## Al4AsS3 [No. 139], +1.2% uniaxial strain along [001]
TM results
mean density of states in a window of roughly ±0.2 eV centred on EF: 0.330 states/eV per atom
energy relative to the unstrained structure: 0.986 meV per atom
uniaxial stress (tension positive): 1.515 GPa

## NaTlI2 [No. 160]
TASK results
directional harmonic mean hole mass ⟨1/mh*⟩⁻¹: 0.896 m₀

## Be3Cd3Se2Te4 [P3m1]
AM05+U results
calculated direct gap Eg,dir: 0.423 eV

## Li4HF3 [No. 221]
HSE06 results
calculated energy band gap: 8.60 eV

## ordered Hf0.5Zr0.5O2 [No. 59]
GGA-PBEsol results
wavenumber of the lowest-lying optical phonon at the Brillouin zone centre (negative if imaginary): 37.78 1/cm
mean κ_lat (T = 300 K): 3.556 W/(m·K)
average lattice thermal conductivity of the isotopically pure crystal at 300 K: 3.561 W/(m·K)

## SrHfNb2O8 [No. 164]
r2SCAN+D3(BJ) results
average electron effective mass: 0.99 m₀

## NaLiSc2Se4 [I-4]
GGA-PBEsol results
volume per atom: 27.9 A^3/atom

## Ru2NiAl3 [P-3m1], +4.5% biaxial strain in the (0001) plane
SevenNet-0 (machine-learned potential) results
remark: without LO-TO splitting
highest-frequency Γ mode without LO–TO splitting: 300 1/cm

## Ge4SSe3 [Pmmm]
SevenNet-0 (machine-learned potential) results
wavenumber of the lowest-lying optical phonon at the Brillouin zone centre (negative if imaginary): -175.2 1/cm

## AlB2-type CaSi2 [No. 191]
GGA-PBEsol results
ρ: 2.691 g/cm³
average nearest-neighbor distance: 2.603 Å
unit-cell edge length a: 4.047 Å
unit-cell edge length c: 4.187 Å
mean distance d_avg of the 12 nearest atoms from the Ca site: 3.137 Å
experimental value: CaSi2 (R-3m): density 2.5 g/cm³ (298 K)

## 2H-SiC [No. 186], +0.5% uniaxial strain along [11-20]
PET-MAD-S 1.6 (machine-learned potential) results
mean κ_lat (T = 300 K): 436.9 W/(m·K)
lattice contribution to the thermal conductivity normal to the c axis at 300 K: 458.8 W/(m·K)
κph ∥ c at 300 K: 393.1 W/(m·K)
average lattice thermal conductivity of the isotopically pure crystal at 300 K: 479.7 W/(m·K)
experimental value: SiC (4H, P63mc): thermal conductivity 4.9 W/(cm K), or 490 W/(m K) (very high purity, lightly n-type); unstrained SiC (4H, P63mc): thermal conductivity 345 W/(m K) (single crystal, along c, 300 K, semi-insulating); unstrained SiC (hexagonal α, P63mc): thermal conductivity 490 W/(m K) (single crystal, in the basal plane, 298 K)

## CrB-type CaSi, -3% uniaxial strain along [100]
HSE06 results
wavenumber of the lowest-lying optical phonon at the Brillouin zone centre (negative if imaginary): 155.3 1/cm

## Sn2GeSi5 [Pm]
PET-MAD-S 1.6 (machine-learned potential) results
formation energy from the elements: 0.13 eV per atom

## HfPd6Zn [P4/mmm], +1.5% biaxial strain in the (001) plane
mBEEF results
mean density of states in a window of roughly ±0.2 eV centred on EF: 0.770 states/eV per atom
energy relative to the unstrained structure: 3.002 meV per atom
avg. in-plane stress (+ = tension): 1.732 GPa

## Na2ZnGeSe4 [No. 7]
PET-MAD-S 1.6 (machine-learned potential) results
formation energy from the elements: -0.87 eV per atom

## Cu4Al [No. 65]
HSE06 results
mean density of states in a window of roughly ±0.2 eV centred on EF: 0.253 states/eV per atom

## Ce2O2Te [P-3m1]
TM results
calculated energy band gap: 0.00 eV
experimental value: Ce2O2Te (I4/mmm): band gap 2.1 eV (powder, diffuse reflectance)

## SrN2 [No. 139]
r²SCAN results
volume per atom: 15.2 A^3/atom

## Y2S [No. 129]
GGA-PBEsol results
intrinsic resistivity at 300 K: 73.9 micro-ohm cm

## AlGaSnI6 [No. 146]
LDA results
wavenumber of the lowest-lying optical phonon at the Brillouin zone centre (negative if imaginary): 29.53 1/cm

## BaLaGa2Ge2 [P-3m1]
WC results
mean density of states in a window of roughly ±0.2 eV centred on EF: 0.444 states/eV per atom

## ordered Ga0.5Al0.5P [No. 166], +3% biaxial strain in the (0001) plane
r²SCAN results
wavenumber of the lowest-lying optical phonon at the Brillouin zone centre (negative if imaginary): 28.53 1/cm

## Ba2CuO4 [No. 139]
HSE06 results
formation energy from the elements: -1.59 eV per atom

## Sn2O3 [No. 148], +1.2% biaxial strain in the (0001) plane
LDA results
remark: doubtful: it relaxed to a cell whose proportions differ from the given one's by over 8%
volume per atom: 16.2 A^3/atom